Calculated properties

Hf<sub>2</sub>Ti<sub>3</sub>N<sub>5</sub> (C2/m), +0.75% uniaxial strain parallel to [001] | r2SCAN | electronic DOS in a window of about ±0.2 eV centered on the Fermi energy 0.379 states/eV per atom | strain energy per atom 0.642 meV/atom | uniaxial tensile stress (negative in compression) 2.801 GPa
InAl<sub>5</sub>N<sub>5</sub>Sb (P3m1), -1% (0001) biaxial strain | MACE-MPA-0 (machine-learned potential) | V/N 13.8 Å³ per atom
γ-titanium monohydride (P4<sub>2</sub>/mmc), -2.4% (001) biaxial strain | MACE-MPA-0 (machine-learned potential) (remark: without LO-TO splitting) | highest-frequency Γ mode without LO–TO splitting 1466 cm⁻¹
LiIr (P-6m2) | PBE | formation energy per atom -0.24 eV per atom
WSiC2 (P3m1), -1.2% biaxial strain in the (10-10) plane | PET-MAD-S 1.6 (machine-learned potential) | V/N 11.3 Å³ per atom
Mn<sub>2</sub>PCl (R-3m) | PBE | V/N 17.9 Å³ per atom
ZrSiO4 (Cmmm) | PBEsol+U | V/N 10.3 Å³ per atom; vs experimental value: ZrSiO4 (I41/amd): volume 10.94 Å³/atom (diffraction)
GePdNi<sub>2</sub>Si<sub>4</sub> (Pm) | PET-OMat-S (machine-learned potential) | bulk modulus K 127 GPa